Computed values

Hg2AsBr (P3m1, no. 156) was studied in DFT-PBE, where its ρ_calc equals 6.771 g cm⁻³, its average distance from each atom to its closest neighbor equals 2.695 Å, its lattice constant a equals 4.562 Å, its c lattice constant equals 7.565 Å and its mean bond length between the Br site and its 4 nearest neighbours equals 3.097 Å.
zinc-blende gallium phosphide (F-43m, no. 216) was studied in DFT (r2SCAN), where its ρ_calc equals 4.125 g cm⁻³, its average distance from each atom to its closest neighbor equals 2.361 Å, its lattice constant a equals 5.453 Å and its mean bond length between the Ga site and its 4 nearest neighbours equals 2.361 Å. Measurements on GaP (F-43m) find a density of 4.13 g/cm³ (theoretical density) and a = 5.451 Å (powder X-ray diffraction).
Within DFT-PBE, LaCo2As2 (I4/mmm) is found to have a ρ_calc of 7.751 g cm⁻³, an average distance from each atom to its closest neighbor of 2.521 Å, a lattice constant a of 4.062 Å, a c lattice constant of 10.56 Å and a mean bond length between the Co site and its 4 nearest neighbours of 2.345 Å. Experiment gives it a = 4.044, c = 10.52 Å (298 K, diffraction).
Pb3HfTi2O9 (Cm, no. 8) was studied in DFT-PBEsol, where its ρ_calc equals 8.898 g cm⁻³, its average distance from each atom to its closest neighbor equals 2.022 Å, its lattice constant a equals 9.975 Å, its b-axis length equals 5.612 Å, its c lattice constant equals 6.935 Å and its cell angle beta (conventional cell) equals 91.34 degrees.
Within DFT (r2SCAN), C3Si5 (Cmm2, no. 35) is found to have a ρ_calc of 2.982 g cm⁻³, an average distance from each atom to its closest neighbor of 1.806 Å, a lattice constant a of 5.757 Å, a b-axis length of 6.505 Å, a c lattice constant of 5.248 Å and a mean bond length between the C site and its 4 nearest neighbours of 1.818 Å.
Within DFT-PBEsol, PbSnCdSe3 (I4mm, no. 107) is found to have a ρ_calc of 7.210 g cm⁻³, an average distance from each atom to its closest neighbor of 2.798 Å, a lattice constant a of 4.209 Å, a c lattice constant of 17.56 Å and a mean bond length between the Se site and its 6 nearest neighbours of 2.961 Å.
Within DFT-PBE, ZrMoN2 (P-6m2) is found to have a ρ_calc of 7.920 g cm⁻³, an average distance from each atom to its closest neighbor of 2.210 Å, a lattice constant a of 3.170 Å, a c lattice constant of 10.37 Å and a mean bond length between the Zr site and its 6 nearest neighbours of 2.279 Å.
Within DFT-PBEsol, As2GaN3 (Pm, no. 6) is found to have a ρ_calc of 5.378 g cm⁻³, an average distance from each atom to its closest neighbor of 1.912 Å, a lattice constant a of 5.493 Å, a b-axis length of 3.080 Å, a c lattice constant of 9.606 Å and a cell angle beta (conventional cell) of 96.29 degrees.